Crystal, Space group, Case, Theory, Remark, Result, lab value
3R-CuRhO2, -, -, DFT-PBEsol, -, harmonic mean of the directional hole effective masses 2.032 m_e, -
AsGa2Al3N6, Cm, -, DFT-PBEsol, doubtful: the cell's symmetry or starting geometry may have kept it from a lower structure, calculated VBM–CBM gap 1.01 eV, -
IrCo, R-3m, +3.6% uniaxial strain along [11-20], DFT (LDA), -, "near-Fermi-level density of states (DOS, window half-width ≈ 0.4 eV) 1.317 states/eV per atom; highest spin magnetic moment among all atomic sites 1.348 μB; uniaxial normal stress (compression negative) 15.97 GPa", -
LiBaGaP2, I-4m2, +2% uniaxial strain along [001], DFT-PBEsol, -, conduction-band effective mass 0.30 m_e, -
Ge9Si5, R3m, -, RPBE, doubtful: it includes the strain energy of another functional's geometry, E_f 0.04 eV/atom, -
InGaAlP3, C2221, -, r²SCAN+SOC, doubtful: it includes the strain energy of another functional's geometry, energy relative to the Imm2 ordering 0.620 meV/atom, -
GaAlNAs, Pmm2, "+1.5% uniaxial strain along [100], other dimensions held", DFT-PBE, doubtful, "near-Fermi-level density of states (DOS, window half-width ≈ 0.2 eV) 0.142 states/eV per atom", -
In2Al3SbAs4, Cm, -, DFT (r2SCAN), -, mass density 4.660 g cm⁻³; ⟨dNN⟩ 2.517 Å; cell parameter a 21.90 Å; cell parameter along the b axis 4.187 Å; unit cell dimension c 5.903 Å; β angle of the conventional unit cell 105.4 degrees, -
gray antimony (Sb), -, "-1.5% biaxial strain in the (0001) plane, other dimensions held", SCAN, -, calculated VBM–CBM gap 0.00 eV, unstrained Sb (amorphous): band gap 0.1 eV
Co3Ni2Si10, Immm, +2.4% uniaxial strain along [100], DFT-PBE, -, "near-Fermi-level density of states (DOS, window half-width ≈ 0.4 eV) 0.230 states/eV per atom; strain energy Es 4.937 meV/atom; uniaxial normal stress (compression negative) 5.039 GPa", -
SnGeS4, P-3m1, -, DFT (LDA), -, calculated VBM–CBM gap 0.32 eV, -
fluorite titanium dioxide, -, -, DFT-PBEsol, doubtful, lowest optical phonon frequency at Γ (imaginary shown as negative) 45.98 1/cm, -
hafnium diselenide, P21/c, -, SevenNet-0 (machine-learned potential), -, volume per atom 23.3 Å^3/atom, -
W3MoO12, P4, "-3.6% biaxial strain in the (100) plane, other dimensions held", DFT-PBEsol, -, ⟨dNN⟩ 1.826 Å; smallest first-neighbour distance of tungsten 1.760 Å; longest W–neighbour distance in the first coordination sphere 1.905 Å, -
WMoSe4, -, "two-dimensional (2D) nanosheet, +2% biaxial strain in its plane", DFT (LDA), -, electron affinity χ 4.02 eV, -
InGa3Se3S, P3m1, -1.2% biaxial strain in the (0001) plane, SevenNet-l3i5+D3(BJ) (machine-learned potential), -, strain energy Es 2.433 meV/atom; half-trace of the in-plane stress tensor (compression negative) -1.333 GPa, -
ScInAl2O6, R3, -, MACE-MPA-0 (machine-learned potential), -, C44 86.52 GPa; Poisson's ratio (Voigt–Reuss–Hill average) 0.294; aggregate compressional wave velocity VP 7.973 km s⁻¹; polycrystalline shear wave velocity 4.306 km s⁻¹; ΘD (elastic) 652.4 K, -
W2TaSi3, Cm, -, PET-OMAD-S (machine-learned potential), -, bulk elastic modulus 215 GPa, -
cubic PTO, -, -, DFT-PBE, without LO-TO splitting, maximum zone-center phonon frequency (no LO-TO splitting) 462 1/cm, "PbTiO3 (tetragonal perovskite, P4mm): highest zone-centre phonon 626.8 cm⁻¹ (ceramic, 300 K, unpolarised Raman)"
B1 lead(II) sulfide, -, started as rocksalt, DFT-PBEsol, -, arithmetic mean of the Voigt and Reuss shear moduli 33.17 GPa; Young's modulus E in the Hill approximation 84.10 GPa; C11 149.0 GPa; C12 15.95 GPa; C44 19.98 GPa; Poisson's ratio (Voigt–Reuss–Hill average) 0.268, "shear modulus 33 GPa (cubic, polycrystal, 293 K, isotropic average from single-crystal data), Young's modulus 68.95 GPa (polycrystal, PECS sintered, resonant ultrasound spectroscopy), C11 124 GPa, C12 29.8 GPa (300 K), C44 23 GPa (300 K), Poisson's ratio 0.276 (isotropic average of measured elastic constants)"
WSeTe, -, two-dimensional (2D) nanosheet, DFT-PBE, -, calculated VBM–CBM gap 1.36 eV, -
Al6P5As, P-4m2, at 3 GPa, DFT-PBEsol, -, lowest optical phonon frequency at Γ (imaginary shown as negative) 74.23 1/cm, -
Zr3Si3N8, R3, +2.4% biaxial strain in the (0001) plane, DFT (r2SCAN), -, volume per atom 12.2 Å^3/atom, -
V3MoO6, R3, on the lattice of Nb3MoO6, DFT-PBEsol, doubtful, ⟨dNN⟩ 2.056 Å; mean distance between the vanadium site and the 6 closest atoms 2.087 Å, -